InAgAu2Cu [P3m1, #156] / LDA / calculated bandgap energy: 0.00 eV
Ni2CuSn [I4/mmm], +2% biaxial strain in the (001) plane / LDA+SOC / density of electronic states g(E) within roughly 0.2 eV on either side of the Fermi level: 0.605 states/eV per atom / average vF: 5.158 10⁵ m/s
magnesium metagermanate ilmenite, (10-10)-plane biaxial strain: +1.5% / HSE06 (remark: without LO-TO splitting) / ω_max(Γ): 710 cm-1 [measured: unstrained MgGeO3 (R-3): highest zone-centre phonon = 719 cm⁻¹ (powder, 293 K, Raman spectroscopy)]
La4Ni3PtSi4 [C2] / MACE-MPA-0 (machine-learned potential) / speed of sound (shear waves, polycrystal): 2.113 km/s / θD from elastic constants: 255.6 K
In2GaAlP4 [Pm], -2% uniaxial strain along [010] / HSE06 / calculated direct band gap: 1.744 eV / strain energy: 3.327 meV/atom / applied uniaxial stress (σ > 0 for tension): -2.332 GPa
InPt2Zr [Fm-3m, #225] / PBEsol / density of electronic states g(E) within roughly 0.2 eV on either side of the Fermi level: 0.584 states/eV per atom / average vF: 5.859 10⁵ m/s / arithmetic mean of the Voigt and Reuss shear moduli: 24.59 GPa / Young's modulus (Voigt–Reuss–Hill average): 70.59 GPa / elastic stiffness c11: 190.1 GPa / elastic stiffness c12: 177.3 GPa
Pb6CdTe7 [I4/mmm] / r²SCAN / calculated bandgap energy: 0.71 eV
V4C2As3P [Pm, #6] / rVV10 / density of electronic states g(E) within roughly 0.4 eV on either side of the Fermi level: 0.638 states/eV per atom / arithmetic mean of the Voigt and Reuss shear moduli: 16.28 GPa / Young's modulus (Voigt–Reuss–Hill average): 45.09 GPa / highest Γ-point phonon frequency of the simulation cell: 648.9 cm-1 / Poisson's ratio from the Hill-averaged bulk and shear moduli: 0.385
YNiZnSi2 [I-4m2] / HSE06 (remark: without LO-TO splitting) / ω_max(Γ): 450 cm-1
Al3B2As5 [Imm2] / PET-OMat-S+D3(BJ) (machine-learned potential) (remark: without LO-TO splitting) / ω_max(Γ): 609 cm-1
TiZrHfS6 [Cm, #8], [010] axis strained by +2.4%, remaining dimensions unchanged / HSE06+D3(BJ) / calculated direct band gap: 1.405 eV
silicon phosphide (SiP) [R-3m, #166] / HSEsol / calculated direct band gap: 2.656 eV [measured: SiP (Cmc21): band gap = 1.71 eV]
tetragonal scheelite BVO / G0W0+BSE / binding energy of the lowest Q = 0 exciton: 0.311 eV / spectral position of the lowest-energy bright exciton: 3.172 eV / refractive index at λ = 589 nm from the Bethe–Salpeter equation: 2.695 [measured: BiVO4 (phase not stated): refractive index = 2.45 (at 670 nm, mean index)]
cesium hafnium chloride (Cs2HfCl6) [Fm-3m, #225] / PET-OMat-S (machine-learned potential) / cell volume per atom: 34.5 A^3/atom
ZnAu4Ge2 [P4/mmm, #123] / LDA (remark: doubtful: it includes the strain energy of another functional's geometry) / E_f: 0.03 eV per atom
BaPb2F6 [Immm], at 7.5 GPa / r²SCAN / distance from lead to the furthest atom in its first coordination sphere: 2.512 Å / volume change: -8.231 %